First-principles data

formula  space group  case  functional  remark  highest-frequency Γ mode without LO–TO splitting [1/cm]  expt.
YScZnIn  F-43m  -  DFT (PBEsol)  without LO-TO splitting  185  -
Li3Ta2BiO9  P-3m1  -  MACE-MPA-0 (machine-learned potential)  without LO-TO splitting  883  -
T′-La2CuO4  I4/mmm  -  BEEF-vdW  without LO-TO splitting  467  La2CuO4 (Cmce): highest zone-centre phonon = 684 cm⁻¹ (10 K, infrared reflectance with Kramers-Kronig analysis)
GaAlSb2  I-42d  -  DFT (PBEsol)  without LO-TO splitting  314  -
NiAs-type IrSn  P63/mmc  P = 1.5 GPa  DFT (PBEsol)  without LO-TO splitting  180  -
zirconium diselenide  R-3m  -  vdW-DF3-opt1  without LO-TO splitting  243  -
TlHF2  R-3m  -  DFT (r2SCAN)  without LO-TO splitting  1209  -
Ti5MoSb2  P-4m2  -  DFT (PBEsol)  without LO-TO splitting  300  -
SnAs4Se7  P-3m1  -  r2SCAN+rVV10  without LO-TO splitting  245  -
In4PAsSb2  R3m  P = 0.5 GPa  DFT (PBEsol)  without LO-TO splitting  294  -
Li2ThSnSe4  P2/m  (001) plane strained biaxially by -3%, remaining dimensions unchanged  DFT (r2SCAN)  without LO-TO splitting  260  -
Ca2AuBi  Fm-3m  -0.75% isotropic strain within the (001) plane  hybrid DFT (HSE06)  without LO-TO splitting  176  -
Pd5Sn  R32  -  hybrid DFT (HSE06)  without LO-TO splitting  202  -
LaMn2Ga2  I4/mmm  -  hybrid DFT (HSE06)  not the ground state; without LO-TO splitting  205  -
Na2YbCl4  I4/mmm  -  PET-OMat-S (machine-learned potential)  without LO-TO splitting  252  -
HfTiSi  P4/nmm  -  PET-OMat-S (machine-learned potential)  without LO-TO splitting  340  -
Cd3ZnSeTe3  R3m  -0.75% isotropic strain within the (10-10) plane  SevenNet-0 (machine-learned potential)  without LO-TO splitting  189  -
Zn2Cd2SSe2Te  Amm2  -  PET-OMat-S (machine-learned potential)  without LO-TO splitting  237  -
TiRuCoGa  F-43m  P = 8 GPa  BEEF-vdW  without LO-TO splitting  268  -
HfSe2Cl2  P-1  -  r2SCAN+D3(BJ)  without LO-TO splitting  320  -
RhSn2  I4/mcm  +2% isotropic strain within the (001) plane  vdW-DF-cx  without LO-TO splitting  230  -
AgSeF6  Fm-3m  -  hybrid DFT (HSE06)  without LO-TO splitting  500  -
VCr2  Fd-3m  -  DFT (LDA)  without LO-TO splitting  493  -
Nb7Pt  I4/mmm  using the V7Pt cell parameters  DFT (PBEsol)  without LO-TO splitting  355  -